Formula	Space group	Case	lab value	Theory	Remark	Theoretical direct band gap [eV]
LaTlSeTe	R3m, rhombohedral	-	-	evGW0@PBEsol	-	2.572
Sr2HfS4	Pbam, orthorhombic	(100) surface, film 18.2 angstroms in thickness	-	DFT-PBEsol	-	1.369
GaP	P42/mnm	(001) surface, 7.7 Å film	bulk GaP (zincblende, F-43m): smallest direct gap 2.8 eV (0 K)	PBEsol+D3	-	1.571
Sr2Sb2Te	I4/mmm, tetragonal	(101) surface, film 12.5 angstroms in thickness	-	MS0	doubtful: the gap is so narrow that the bands may be crossed or inverted	0.053
Ca3InN3	Cmcm, orthorhombic	(001) surface, film 5.0 angstroms in thickness	-	DFT (r2SCAN)	-	0.780
Ba2Hf3O8	C2/m, monoclinic	(110) surface, film 5.7 angstroms in thickness	-	AM05	-	3.795
Ag2GeS3	Imm2, orthorhombic	(100) surface, film 7.6 angstroms in thickness	bulk Ag2GeS3 (Cmc21): smallest direct gap 2.13 eV (powder, UV-vis diffuse reflectance)	mBEEF	-	1.700
Hf2S3Se	Pm	-	-	GLLB-SC	-	1.865